Compound & Space group & System & Method & Remark & Result & experimental value \\
\hline
DyMn$_2$O$_6$ & No. 162 & - & PBEsol & - & cell volume per atom 10.8 Å³ per atom & - \\
Cd$_2$Mg$_2$STe$_3$ & No. 25 & - & PET-OMAD-S (machine-learned potential) & - & bulk modulus B$_0$ 41 GPa & - \\
InAlP2 & P-4m2 & at 1 GPa & PBEsol & without LO-TO splitting & highest-frequency Γ mode without LO–TO splitting 428 cm-1 & - \\
Rh$_3$Pt & No. 139 & - & HSE06 & - & computed band gap 0.00 eV & - \\
W2Nb2CN & P3m1 & - & PET-MAD-S 1.6 (machine-learned potential) & - & Hill shear modulus 67.05 GPa; Young's modulus E in the Hill approximation 185.3 GPa; elastic stiffness coefficient c$_{11}$ 372.9 GPa; elastic stiffness coefficient c$_{12}$ 178.1 GPa; elastic stiffness coefficient c$_{13}$ 219.6 GPa; elastic stiffness coefficient c$_{33}$ 386.5 GPa & - \\
GeSi2 & I41/amd & +2% uniaxial strain along [100], other dimensions held & GFN1-xTB (tight binding) & - & ΔE vs. the undeformed cell 3.823 meV per atom; uniaxial stress σ (positive in tension) 2.601 GPa & - \\
Mo$_2$CSi & No. 44 & - & r²SCAN & - & computed band gap 0.00 eV & - \\
Ru$_2$NiAl$_3$ & No. 123 & - & optB88-vdW & - & electronic density of states near the Fermi level (within about 0.2 eV) 0.581 states/eV per atom & - \\
Mo$_2$N & No. 162 & in the unit cell of V$_2$N & HSE06 & - & electronic density of states near the Fermi level (within about 0.2 eV) 0.421 states/eV per atom & - \\
K2BaCd2O4 & C2/m & - & PBEsol & - & wavenumber of the lowest-lying optical phonon at the Brillouin zone centre (negative if imaginary) 69.43 cm-1; average electronic part of the relative permittivity 3.844; n$_∞$ (orientational average) 1.961 & - \\
Co$_2$HfSi$_2$ & No. 139 & -1% (110) biaxial strain & PET-OMat-S (machine-learned potential) & - & wavenumber of the lowest-lying optical phonon at the Brillouin zone centre (negative if imaginary) 130.8 cm-1 & - \\
Y$_2$Hf$_2$O$_7$ & No. 12 & - & r2SCAN+D3(BJ)-ATM & - & computed minimum vertical band gap 5.048 eV & - \\
CaZnSSe & P-4m2 & - & r²SCAN & - & cell volume per atom 26.6 Å³ per atom & - \\
BaSr$_2$BPO$_3$ & No. 186 & - & r²SCAN & - & cell volume per atom 20.1 Å³ per atom & - \\
PbHg2ZnTe4 & Pmm2 & - & evGW0@r2SCAN & - & computed minimum vertical band gap 1.149 eV & - \\
Zr2CSb & P63/mmc & - & r²SCAN & - & electronic density of states near the Fermi level (within about 0.2 eV) 0.499 states/eV per atom & - \\
ScO2 & C2/m & +1.5% uniaxial strain along [100] & BLYP & - & ΔE vs. the undeformed cell 1.628 meV per atom; uniaxial stress σ (positive in tension) 3.181 GPa & - \\
InGa$_3$AlP$_5$ & No. 160 & - & r²SCAN & - & wavenumber of the lowest-lying optical phonon at the Brillouin zone centre (negative if imaginary) 50.28 cm-1 & - \\
MgZn$_5$Te$_6$ & No. 156 & -1.6% (10$\bar{1}$0) biaxial strain & PBEsol & - & cell volume per atom 28.2 Å³ per atom & - \\
CuGaTe$_2$ & No. 8 & - & HSE06 & - & computed band gap 0.00 eV & CuGaTe2 (chalcopyrite, I-42d): band gap 1.23 eV \\
Fe5SiAs & P4/mmm & - & PBEsol+SOC & - & net magnetic moment μ 1.27 Bohr magnetons per atom & - \\
Ba$_2$La$_2$Ag$_2$SeS$_5$ & No. 8 & - & r²SCAN & without LO-TO splitting & highest-frequency Γ mode without LO–TO splitting 291 cm-1 & - \\
Ba4SbCl5 & Immm & - & PBEsol & doubtful & ε$_s$ 9.8 & - \\
NaAuF$_6$ & No. 148 & - & PBEsol & - & hole conductivity effective mass (directional harmonic mean) 4.384 m_e; elastic stiffness coefficient c$_{11}$ 12.66 GPa; elastic stiffness coefficient c$_{12}$ 10.85 GPa; elastic stiffness coefficient c$_{13}$ 16.29 GPa; elastic stiffness coefficient c$_{33}$ 45.98 GPa & - \\
Ta$_2$Cu$_2$Si$_2$AsP & No. 99 & in the unit cell of Zr$_2$Cu$_2$Si$_2$AsP & HSE06 & - & computed band gap 0.00 eV & - \\
LuTaN$_2$O & No. 26 & - & AM05 & - & cell volume per atom 12.3 Å³ per atom & - \\
TaIrAl & No. 107 & - & PET-OMat-S (machine-learned potential) & - & wavenumber of the lowest-lying optical phonon at the Brillouin zone centre (negative if imaginary) 128.9 cm-1 & - \\
rutile GeO$_2$ & - & shear strain of +1.5% between the [001] and [110] directions & r2SCAN+D3(BJ) & - & wavenumber of the lowest-lying optical phonon at the Brillouin zone centre (negative if imaginary) 163.9 cm-1; average electronic part of the relative permittivity 3.985; n$_∞$ (orientational average) 1.996 & unstrained GeO2 (P42/mnm): electronic permittivity 4.4 (along c); unstrained GeO2 (tetragonal, rutile, P42/mnm): refractive index 2.05 \\
Hf$_2$MoRu & No. 123 & - & LDA & without LO-TO splitting & highest-frequency Γ mode without LO–TO splitting 216 cm-1 & - \\
Li$_2$O & No. 136 & -1.2% (110) biaxial strain & r2SCAN+D3(BJ)-ATM & - & computed band gap 4.22 eV & unstrained Li2O (Fm-3m): band gap 8.0 eV \\
SnPbSi2O8 & C2/m & - & PBEsol & - & transverse elastic wave velocity in the polycrystal 3.966 km s⁻¹; Debye temperature Θ$_D$ from the average sound velocity 604.3 K & - \\
PtCl3I & C2/m, #12 & - & HSE06+D3(BJ) & doubtful & cell volume per atom 24.3 Å³ per atom & - \\